In experiments on CrFeRhGe (alloy, Fm-3m), the saturation moment per atom is 0.725 μB (3 K, saturation magnetisation from M-H curve). With DFT-HSE06, we obtain for CrFeRhGe (F-43m) (remark: doubtful: the run may have ended in a false, metastable or unconverged electronic or spin state) a net magnetic moment of 1.31 μB/atom.